{"formula": "PbPd5Se2", "sg": "I4/mmm", "xc": "r2SCAN meta-GGA", "volume per atom [Å^3/atom]": 19.2}
{"formula": "RuMg2Gd (010)", "sg": "Cmcm", "xc": "r2SCAN meta-GGA", "surface energy [J m⁻²]": 0.81}
{"formula": "InMg2CuS4 (102)", "sg": "I-42m", "xc": "r2SCAN meta-GGA", "adsorption energy of the undissociated CH4 molecule with the r²SCAN meta-GGA [eV]": -0.24}
{"formula": "GaSb24As7S48", "sg": "Cm", "xc": "HSE06 hybrid DFT", "computed electronic band gap E_g with SOC included [eV]": 1.90}
{"formula": "Sc4TaN5", "sg": "Immm", "xc": "r2SCAN+rVV10", "shear modulus G [GPa]": 188, "Young's modulus E [GPa]": 449}
{"formula": "W3Nb5 (110)", "sg": "P4/mmm", "xc": "r2SCAN meta-GGA", "surface energy [J m⁻²]": 2.68}
{"formula": "Pd6CuGa2", "sg": "P42/mnm", "xc": "r2SCAN meta-GGA", "ΔH_f [eV atom⁻¹]": -0.47}
{"formula": "Cu2YP2 (10-11)", "sg": "P-3m1", "xc": "the study of adsorption in HSE06+D4 (starting from r2SCAN's structures)", "HSE06+D4 adsorption energy of hydrogen [eV]": -0.55}
{"formula": "Ag2Pt", "sg": "P-3m1", "xc": "r2SCAN meta-GGA", "shear modulus G [GPa]": 49, "Young's modulus E [GPa]": 134}
{"formula": "NbZr2BiO8", "sg": "P-1", "xc": "HSE06 hybrid DFT", "computed E_gap [eV]": 4.03}
{"formula": "TaSbO4", "sg": "Pbcn", "case": "(110) surface", "xc": "band alignment in G0W0 (on r2SCAN's bands)", "remark": "the crystal distorts in a learned potential", "G₀W₀ ionisation potential (IP) [eV]": 6.84, "EA (G0W0, most stable surface) [eV]": 3.17}
{"formula": "Dy3Ni4Si4", "sg": "Immm", "xc": "r2SCAN meta-GGA", "volume per atom [Å^3/atom]": 15.8}
{"formula": "Th2Se5", "sg": "Pbcn", "xc": "HSE06 hybrid DFT", "computed E_gap [eV]": 1.36}
{"formula": "stishovite (silicon dioxide)", "sg": "P42/mnm", "experiment": "optical gap 8.75 eV (single crystal, 290 K, optical absorption threshold)", "xc": "HSE06 hybrid DFT", "computed E_gap [eV]": 7.66}
{"formula": "IrFeO4", "sg": "Cmmm", "xc": "HSE06 hybrid DFT", "computed lowest direct bandgap [eV]": 1.33}
{"formula": "Ni5(TeO3)4Br2", "sg": "C2/c", "case": "scheme: MBD-FI, parts: layers", "xc": "HSE06+MBD-FI (on r2SCAN+U+rVV10's structures)", "HSE06 exfoliation energy per unit area with many-body dispersion (MBD-FI) [meV/Å²]": 21.3}
{"formula": "BeCd4S5", "sg": "I-4", "xc": "r2SCAN meta-GGA", "bulk modulus [GPa]": 66}
{"formula": "ScNi4P3", "sg": "P4/mmm", "case": "(001) surface", "xc": "the study of adsorption in HSE06 (starting from r2SCAN's structures)", "E_ads(H) from HSE06 [eV]": -0.03}
{"formula": "AgLiO", "sg": "I4/mmm", "xc": "r2SCAN+rVV10", "ΔH_f [eV atom⁻¹]": -1.12}
{"formula": "Dy3U2Ru4", "sg": "C2/m", "case": "(310) surface", "xc": "RPBE", "E_ad of H using RPBE [eV]": -0.69, "CO adsorption energy (RPBE) [eV]": -1.594, "ΔE_H* − ΔE_CO* from RPBE [eV]": 0.91}
{"formula": "InSmBa2Se5", "sg": "Cmc21", "case": "neutral Vac_{Se}, Se-rich conditions", "xc": "r2SCAN+rVV10", "formation energy E_f [eV]": 2.09}
{"formula": "BiTi2", "sg": "I4/mmm", "xc": "r2SCAN+rVV10", "site magnetic moment (max.) [μ_B]": 0.96, "saturation magnetic polarisation J_s [T]": 0.17, "absolute spin polarisation at the Fermi level [%]": 38}
{"formula": "Pt2Cd", "sg": "Fd-3m", "case": "(210) surface", "xc": "r2SCAN+rVV10", "surface energy [J m⁻²]": 1.53}
{"formula": "Bi2CaSe4", "sg": "P2/m", "xc": "HSE06 hybrid DFT", "volume per atom [Å^3/atom]": 29.8}
{"formula": "AlCdSbTe", "sg": "R3m", "xc": "derived from a search for surface states (r2SCAN+rVV10)", "surface-to-bulk band gap ratio (semilocal DFT) [%]": 95}
{"formula": "La6Zn2O12", "sg": "Cm", "xc": "r2SCAN meta-GGA", "magnetic moment [μB/atom]": 0.00}
{"formula": "schafarzikite-type NiSb2O4", "xc": "r2SCAN+U+rVV10", "site magnetic moment (max.) [μ_B]": 1.70, "saturation magnetic polarisation J_s [T]": 0.00, "energetic preference for ferromagnetism over the lowest-lying alternative ordering [meV per magnetic atom]": -7}
{"formula": "TaSn7Ag16Te8S16", "sg": "P1", "xc": "r2SCAN+rVV10", "volume per atom [Å^3/atom]": 26.1}
{"formula": "NiAs-type SnCu", "sg": "P63/mmc", "xc": "r2SCAN+rVV10", "bulk modulus [GPa]": 95}
{"formula": "magnesium metasilicate", "sg": "C2/c", "experiment": "MgSiO3 (phase not stated): density 3.16 g/cm³", "xc": "r2SCAN meta-GGA", "density ρ [g/cm³]": 2.89, "formation energy with respect to competing phases [meV/atom]": 143, "cohesive energy per atom [eV atom⁻¹]": 5.91}
{"formula": "alpha-stannous oxide", "case": "spin-restricted", "experiment": "SnO (P4/nmm): formation enthalpy -285.8 kJ/mol (298 K, Barin thermochemical tables)", "xc": "r2SCAN meta-GGA", "ΔH_f [eV atom⁻¹]": -1.36}
{"formula": "RhCaGe", "sg": "P4/nmm", "xc": "r2SCAN meta-GGA", "volume per atom [Å^3/atom]": 20.2}